{"formula": "TlFeOsO6", "sg": "#149", "xc": "r²SCAN+U", "mean atomic volume [Å³ per atom]": 12.1}
{"formula": "Sr3Rh2PaO9", "sg": "C2/m", "xc": "r²SCAN", "mean atomic volume [Å³ per atom]": 13.6}
{"formula": "La4CuAg3", "sg": "P4/mmm", "xc": "r²SCAN", "mean atomic volume [Å³ per atom]": 26.9}
{"formula": "NaAg5Br6", "sg": "#12", "xc": "r²SCAN+rVV10", "mean atomic volume [Å³ per atom]": 23.9}
{"formula": "Na3Tl4AgI8", "sg": "R-3m", "xc": "r²SCAN+rVV10", "mean atomic volume [Å³ per atom]": 36.3}
{"formula": "LaMgAg2", "sg": "#166", "xc": "r²SCAN", "mean atomic volume [Å³ per atom]": 24.1}
{"formula": "rubidium indium diselenide", "sg": "#15", "lab value": "volume 32.77 Å³/atom (diffraction)", "xc": "r²SCAN+rVV10", "mean atomic volume [Å³ per atom]": 33.1}
{"formula": "KLiZrTe3", "sg": "#11", "xc": "r²SCAN+rVV10", "mean atomic volume [Å³ per atom]": 31.3}
{"formula": "La8Ru2Rh3", "sg": "#12", "xc": "r²SCAN", "mean atomic volume [Å³ per atom]": 30.1}
{"formula": "Tl3Bi2CrTe6", "sg": "#12", "xc": "r²SCAN+rVV10", "mean atomic volume [Å³ per atom]": 32.6}
{"formula": "CaTaRh2", "sg": "#123", "xc": "r²SCAN", "mean atomic volume [Å³ per atom]": 18.3}
{"formula": "Mg5NbRh6", "sg": "#65", "xc": "r²SCAN", "mean atomic volume [Å³ per atom]": 14.9}
{"formula": "In2GaSn3", "sg": "C2/m", "xc": "r²SCAN", "mean atomic volume [Å³ per atom]": 26.6}
{"formula": "Hf2Ir3Al9", "sg": "Cmcm", "xc": "r²SCAN", "mean atomic volume [Å³ per atom]": 15.6}
{"formula": "LiY4BiS8", "sg": "R3m", "xc": "r²SCAN+rVV10", "mean atomic volume [Å³ per atom]": 25.9}
{"formula": "CeRhAsO", "sg": "P4/nmm", "xc": "r²SCAN", "mean atomic volume [Å³ per atom]": 17.4}